Calculated properties

ordered In₀.₂₅Ga₀.₅Al₀.₂₅Sb (P4̄2m), +2% biaxial strain in the (001) plane
functional: DFT (PBEsol)
calculated band gap: 0.00 eV

MgAuPtAl (F-43m)
functional: DFT (PBEsol)
K_0: 142 GPa

PtNi (R3̄m), +0.5% biaxial strain in the (11-20) plane
functional: r2SCAN meta-GGA
net magnetization: 0.57 μ_B/atom
expt.: unstrained PtNi (disordered, Fm-3m): saturation moment per atom 0.25 μB (disordered, vibrating sample magnetometer)

Mg₃BN₃ (P6₃/m), at 6 GPa
functional: HSE06 hybrid DFT
calculated E_g^dir: 4.004 eV

ordered Sc₀.₅Ga₀.₅N (Cmmm)
functional: DFT (PBEsol)
remark: without LO-TO splitting
ω_max(Γ): 632 cm⁻¹

Ge₄O₂SBr₂ (C2/m)
functional: DFT (PBEsol)
hole effective mass (harmonic mean over directions): 0.669 m₀

ordered In₁.₅Al₀.₅NAs (R3m)
functional: DFT (PBEsol)
remark: without LO-TO splitting
ω_max(Γ): 527 cm⁻¹

Cs₃WO₃F₃ (R3)
functional: DD-RSH-CAM
calculated band gap: 8.74 eV

CaAg₄Sb₂ (R3̄m)
functional: MACE-MPA-0 (machine-learned potential)
formation energy: -0.28 eV/atom

Ba₂WO₅ (Pnma), +3.6% uniaxial strain along [100], other dimensions held
functional: CHGNet 0.3.0+D3(BJ) (machine-learned potential)
strain energy: 5.962 meV/atom
axial stress under uniaxial loading (tensile positive): 3.151 GPa

Pd₃In (Pm3̄m), -0.8% uniaxial strain along [110]
functional: DFT (PBEsol)
D(E) averaged from about 0.2 eV below to about 0.2 eV above E_F: 0.825 states/eV per atom
average v_F: 3.516 10⁵ m/s
strain energy: 0.387 meV/atom
axial stress under uniaxial loading (tensile positive): -1.088 GPa

CsZnTlCl₄ (I4mm)
functional: DFT (PBEsol)
CBM effective mass: 0.73 m₀

YZnAsS (R3̄m)
functional: rVV10
remark: without LO-TO splitting
ω_max(Γ): 300 cm⁻¹

Nb₃B₄ (Immm)
functional: PET-OMAD-S (machine-learned potential)
formation energy: -0.84 eV/atom

KCdSbI₅Br (P1)
functional: DFT (PBEsol)
remark: without LO-TO splitting
ω_max(Γ): 155 cm⁻¹

MgBePb₂P₂As₂ (P1)
functional: SG4
formation energy: 0.02 eV/atom

SnHfO₃ (R3m)
functional: r²SCAN+rVV10
hole effective mass (harmonic mean over directions): 0.914 m₀

ZnIn₂SnN₄ (Pmm2)
functional: DFT (PBEsol)
G_VRH: 55.55 GPa
modulus of elasticity (Hill average): 146.8 GPa
highest Γ-point phonon frequency of the simulation cell: 626.9 cm⁻¹
ν_H: 0.321
longitudinal wave velocity of the polycrystalline aggregate: 5.595 km s⁻¹
polycrystalline transverse sound velocity: 2.873 km s⁻¹

RaTe₂ (C2/c)
functional: mTASK
CBM effective mass: 0.16 m₀

CsI (Fm3̄m)
functional: DFT-LDA
K_0: 13 GPa
expt.: CsI (CsCl structure, Pm-3m): bulk modulus 12.47 GPa (Murnaghan fit to 45 kbar, piston displacement compression)

AlTi (Cmme)
functional: DFT (PBEsol)
remark: doubtful: it relaxed to a cell whose proportions differ from the given one's by over 8%
phonon-induced electrical resistivity parallel to the basal plane at 300 K: 43.86 micro-ohm cm
phonon-limited resistivity along the c axis at 300 K: 44.97 micro-ohm cm
electron-phonon coupling constant λ: 0.758
electronic mean free path at T = 300 K: 3.032 nm
expt.: AlTi (P4/mmm): resistivity 31 μΩ cm (295 K); AlTi (phase not stated): resistivity 48.5 μΩ cm (fused sample)

Sn₃Si₄Ge₇ (R3m)
functional: r²SCAN+SOC
remark: doubtful: it includes the strain energy of another functional's geometry
formation energy: 0.08 eV/atom

SrBi₂O₄ (C2/m), +1.5% biaxial strain in the (100) plane
functional: PET-OMAD-S+D3(BJ) (machine-learned potential)
softest optical mode frequency at q = 0 (negative if unstable): 44.03 cm⁻¹

LaZrPd₂ (P4/mmm)
functional: rev-vdW-DF2
remark: doubtful: it includes the strain energy of another functional's geometry
formation energy: -0.68 eV/atom